Formula  Space group  System  Method  Remark  Result  observed
zinc blende NbN  F-43m  -  PBEsol  -  density of electronic states g(E) within roughly 0.2 eV on either side of the Fermi level 0.679 states/eV per atom  -
ordered Ge0.4Si0.6C  P3m1  (0001) biaxial strain, ε = -3%  PBE  -  atomic volume 10.6 Å³/atom  -
MoNbS2Se2  P3m1  in the MoReS2Se2 lattice  r2SCAN  -  density of electronic states g(E) within roughly 0.2 eV on either side of the Fermi level 0.444 states/eV per atom  -
GaB3N3As  Cm  -  rev-vdW-DF2  -  calculated Eg 0.31 eV  -
CoSi  P6_3/mmc  starting prototype: NiAs  r2SCAN  -  E_form -0.23 eV atom⁻¹  CoSi (P213): formation enthalpy = -100 kJ/mol, or -0.52 eV/atom (298 K)
HfBr4  P-43m  -  LDA  -  calculated Eg 3.61 eV  -
Cd3SeTe2  Imm2  -  HSE06  -  calculated Eg 1.44 eV  -
Sc2TiBiO6  R3  -  PBEsol  -  magnetization M 0.09 μB per atom  -
ordered Hg0.5Zn0.5Se0.25Te0.75  Pm  (001) biaxial strain, ε = +1%  PBE  -  calculated Eg 0.00 eV  -
LaN3O6  R3m  under biaxial strain of -3.6% in the (0001) plane, other dimensions fixed  PBEsol  -  orientationally averaged effective hole mass (harmonic average) 2.008 m_0; E(ε) − E(0) 11.92 meV/atom; mean biaxial stress (tension positive) -3.557 GPa  -
ordered W0.5Mo0.5S2  P-6m2  (0001) biaxial strain, ε = +1%  PET-OMat-S+D3(BJ) (machine-learned potential)  -  atomic volume 17.8 Å³/atom  -
Ti3MoSi3Ge  Pm  -1.5% biaxial strain in the (001) plane  PBE  -  maximum distance from Mo to its first-shell neighbors 2.767 angstrom; strain component in the direction normal to (001) 1.782 %  -
orthorhombic Ti3Sn  -  -1% [010] uniaxial strain  LDA  -  density of electronic states g(E) within roughly 0.2 eV on either side of the Fermi level 0.932 states/eV per atom; E(ε) − E(0) 0.862 meV/atom; uniaxial tensile stress (negative in compression) -1.401 GPa  -
Zr3O  R32  -  LDA  doubtful: it includes the strain energy of another functional's geometry  E − E(R-3c) -0.29 meV/atom  -
NiAs-type NiS  -  (0001) biaxial strain, ε = -2.4%  r2SCAN  -  atomic volume 12.8 Å³/atom  unstrained NiS (P63/mmc): volume = 13.71 Å³/atom (300 K, diffraction)
SbNbC2  -  two-dimensional (2D) nanosheet, -1.2% in-plane uniaxial strain perpendicular to the shortest lattice vector  HSE06@PBE  -  calculated direct gap Eg,dir 2.243 eV  -
Ta3VS10  P4mm  at 3 GPa  vdW-DF-cx  -  magnetization M 0.03 μB per atom  -
ordered InP0.5As0.25Sb0.25  R3m  -  MACE-MPA-0 (machine-learned potential)  -  lowest ω_opt(Γ) (< 0 if imaginary) 31.46 cm⁻¹  -
ordered Ga0.5In0.25Al0.25Sb  P3m1  -  MACE-MPA-0 (machine-learned potential)  -  lowest ω_opt(Γ) (< 0 if imaginary) 35.34 cm⁻¹  -
WSe2  -  two-dimensional (2D) nanosheet  r2SCAN  -  average electron effective mass 0.32 m_0  -
VO2  Fm-3m  -  PBE  doubtful  lowest ω_opt(Γ) (< 0 if imaginary) -69.21 cm⁻¹  -
Sr2MnGaF9  P2_1  -  r2SCAN  -  largest single-site spin moment (m_max) 4.590 Bohr magnetons  -
Ga2AlAs3  P3m1  +2.4% biaxial strain in the (0001) plane  PBE  -  E(ε) − E(0) 11.22 meV/atom; mean biaxial stress (tension positive) 3.156 GPa  -
BaPd2P2  P4/mmm  -  MS2  doubtful: it includes the strain energy of another functional's geometry  E_form -0.80 eV atom⁻¹  -